Computed values

PBEsol+DMFT at 600 K with a fixed double counting, paramagnetic gives Fe₆Rh₂N (I4/mmm, tetragonal) (double counting: fixed, kelvin: 600) a paramagnet's gap by DMFT of 0.0 eV, a paramagnet's largest lasting local moment along one axis by DMFT of 2.6 μB and a largest instantaneous local moment along one axis by DMFT of 2.84 μB.
r²SCAN predicts that HgF2 (Pnma) has a density of 10.19 g/cm³, an energy above competing phases of 9 meV/atom and a cohesive energy of 2.35 eV/atom. In experiments on HgF2 (Fm-3m), the cohesive energy is 2.25 eV per atom (heats of formation).
r²SCAN predicts that Li₇Ti₂Ag₆ (I4/mmm, tetragonal) has a density of 5.32 g/cm³, an energy above competing phases of 23 meV/atom, a cohesive energy of 2.62 eV/atom and a states at Fermi level of 0.40 per eV per atom.
r²SCAN predicts that Eu₂(CN₂)F₂ (I4/mmm, tetragonal) (remark: the magnetic order is undecided) has a magnetic moment of 2.00 μB/atom.
r2SCAN+rVV10 predicts that Pb₅Bi₂O₈ (P1, triclinic) has a density of 9.13 g/cm³ and a cohesive energy of 4.13 eV/atom.
r2SCAN+rVV10 predicts that HgAu₂S₂ (C2/m, monoclinic) has a density of 9.16 g/cm³ and a cohesive energy of 3.04 eV/atom.
r²SCAN predicts that TiWMoB₆ (R3m, rhombohedral) has a volume of 8.9 Å³/atom.
r²SCAN gives Ge3N4 (P3m1) a density of 5.87 g/cm³ and a cohesive energy of 4.13 eV/atom. In the lab, Ge3N4 (rhombohedral, R-3) shows a density of 5.25 g/cm³ (pycnometry).
r2SCAN+rVV10 predicts that BiCdS₂Cl (Pnma, orthorhombic) (gap: own, wavelength: 494, thickness: 500) has a theoretical height of the onset of absorption above the band gap of 0.27 eV, a theoretical Kane energy of the transition across the least direct gap of 0.00 eV, a refractive index at 494 nm of 3.47 and a birefringence at 494 nm of 0.539.
r2SCAN+U gives CsCoO₂ (C2/c, monoclinic) a largest atomic moment of 2.70 μB, a magnetisation of 0.00 T and a lead of parallel spins over the best other order of -211 meV per magnetic atom. Experiment gives CsCoO2 (Cmce) an ordered moment of 2.628 μB (for Co, 300 K, neutron powder diffraction).
r2SCAN+U predicts that FeThI₅Br (P-1, triclinic) has a formation energy of -1.10 eV/atom.
r²SCAN predicts that TiNiGe (R3m) has a formation energy of -0.70 eV/atom.